First-principles data

At the GGA-PBEsol level, tetragonal Ag3Cu4 [I4/mmm] shows a formation enthalpy of 0.05 eV atom⁻¹.

According to GGA-PBEsol, tetragonal Fe7Ga [I4/mmm] has a density of electronic states g(E) within roughly 0.2 eV on either side of the Fermi level of 0.987 states/eV per atom, a spin polarization P close to the Fermi level of -2.35 % and a maximum spin magnetic moment on a single atom of 2.296 Bohr magnetons.

According to PET-MAD-S 1.6 (machine-learned potential), Y2Ga2Ti2N [I4/mmm] has a wavenumber of the lowest-lying optical phonon at the Brillouin zone centre (negative if imaginary) of -258.0 1/cm.

At the r²SCAN level, monoclinic Fe2PdPt6 [C2/m] shows a density of electronic states g(E) within roughly 0.2 eV on either side of the Fermi level of 0.744 states/eV per atom, a spin polarization P close to the Fermi level of -29.21 % and a maximum spin magnetic moment on a single atom of 3.514 Bohr magnetons.

At the HSE level, monoclinic Na4GaCl5 [C2/m] shows a ⟨dNN⟩ (Cl site, 6-fold coordination) of 2.877 Å.

At the PET-MAD-S 1.6 (machine-learned potential) level, trigonal MgBeCd2Te4 [P3m1] shows a shear modulus (VRH average) of 14.75 GPa, a VRH Young's modulus of 39.41 GPa, an elastic constant C11 of 58.67 GPa, an elastic constant C12 of 30.60 GPa, an elastic constant C13 of 25.48 GPa and an elastic constant C33 of 82.44 GPa.

According to rev-vdW-DF2, rhombohedral GeBi6Te10 [R-3m] has a theoretical minimum vertical band gap of 0.371 eV.

At the GGA-PBEsol level, orthorhombic Zr3Ir2Cu [Cmmm] (ε = -4.5% along [001], all other strain components zero) shows a density of electronic states g(E) within roughly 0.2 eV on either side of the Fermi level of 0.680 states/eV per atom and an axial stress under uniaxial loading (tensile positive) of -10.52 GPa.

According to SevenNet-0 (machine-learned potential), orthorhombic TaAu2 [Cmmm] has a volume per atom of 17.9 A^3/atom.

At the r²SCAN level, tetragonal BaTa7O9 [P4/mmm] shows a density of electronic states g(E) within roughly 0.4 eV on either side of the Fermi level of 0.189 states/eV per atom.

At the r²SCAN level, tetragonal PbSnO3 [P4mm] shows an a of 4.086 Å, a c-axis lattice parameter of 4.124 Å, a density of 9.016 g/cc and a mean nearest-neighbour distance of 2.143 Å. Measurements on PbSnO3 (phase not stated) find a density of 8.1 g/cm³.

According to HSEsol, triclinic C10H2F4O2Se [P-1] has a theoretical minimum vertical band gap of 4.072 eV.

According to HSE, AlBiO3 [C2/m] has a theoretical minimum vertical band gap of 4.022 eV and a median optical transition energy of 7.802 eV.

At the GGA-PBEsol level, rhombohedral LiSbSe2 [R-3m] shows a wavenumber of the lowest-lying optical phonon at the Brillouin zone centre (negative if imaginary) of 64.62 1/cm.

At the r²SCAN level, GeIrSi [Pnma] shows a density of 10.45 g/cc, a mean nearest-neighbour distance of 2.436 Å, an a of 6.052 Å, a b-axis length of 4.549 Å, a c-axis lattice parameter of 6.762 Å and a ⟨dNN⟩ (Ir site, 10-fold coordination) of 2.707 Å.

At the r²SCAN level, tetragonal LiLuO2 [I4_1/amd] shows a volume per atom of 11.9 A^3/atom.

At the LAK level, trigonal LaIrSbO6 [P312] (remark: doubtful: it includes the strain energy of another functional's geometry) shows a formation enthalpy of -2.13 eV atom⁻¹.

According to GGA-PBEsol, rhombohedral Co3Ga2In2 [R-3m] has a density of electronic states g(E) within roughly 0.2 eV on either side of the Fermi level of 0.848 states/eV per atom.

According to BEEF-vdW, monoclinic Ba2PtCu [P2_1/m] has a formation enthalpy of -0.52 eV atom⁻¹.

According to PET-OMat-S (machine-learned potential), Nb6Mo [C2/m] (remark: without LO-TO splitting) has a highest Γ-point phonon frequency of 212 1/cm.

At the BEEF-vdW level, orthorhombic Sc6Zn4CdSi [Cmmm] (remark: doubtful: it includes the strain energy of another functional's geometry) shows a formation enthalpy of -0.39 eV atom⁻¹.

At the GGA-PBEsol level, Mg2SiO4 [P-3m1] (-1.6% biaxial strain in the (0001) plane) shows an effective mass of electrons of 0.41 m_e.

At the HSE level, orthorhombic LuVO3 [Pnma] shows a net magnetic moment μ of 0.40 μB/atom.

According to r²SCAN, trigonal Hg4Zn4Se7Te [P3m1] has an a of 4.199 Å, a c-axis lattice parameter of 28.03 Å, a density of 6.765 g/cc and a mean nearest-neighbour distance of 2.542 Å.

At the LDA level, hexagonal InGeSb [P6_3mc] shows a density of electronic states g(E) within roughly 0.2 eV on either side of the Fermi level of 0.416 states/eV per atom.

At the MS1 level, tetragonal KAgH3 [I4/mmm] shows a harmonic mean of the directional hole effective masses of 0.253 m_e.

At the GFN1-xTB (tight binding) level, tetragonal Ag5FCl4 [I4/mmm] shows a volume per atom of 21.9 A^3/atom.

At the HSE06+D3(BJ) level, triclinic C8H7BrO2 [P-1] shows a volume per atom of 10.7 A^3/atom. When it is measured, the volume is 10.70 Å³/atom (173 K, diffraction).

At the r²SCAN level, rhombohedral Hg2Cd3S4Te [R3m] (ε_biax = +0.75% in the (10-10) plane) shows an E_strained − E_unstrained of 0.452 meV atom⁻¹ and a ⟨σ∥⟩ (tension positive) of 0.478 GPa.

According to rMS-RPBEl, orthorhombic CoTaMo4 [Cmmm] has a density of electronic states g(E) within roughly 0.2 eV on either side of the Fermi level of 0.861 states/eV per atom, a spin polarization P close to the Fermi level of 12.79 % and a maximum spin magnetic moment on a single atom of 1.743 Bohr magnetons.

At the r²SCAN level, trigonal Al3As2Sb [P-3m1] shows a density of electronic states g(E) within roughly 0.2 eV on either side of the Fermi level of 0.292 states/eV per atom.

At the LDA level, VAu6Cu [P4/mmm] shows a density of electronic states g(E) within roughly 0.4 eV on either side of the Fermi level of 0.754 states/eV per atom and a maximum spin magnetic moment on a single atom of 2.263 Bohr magnetons.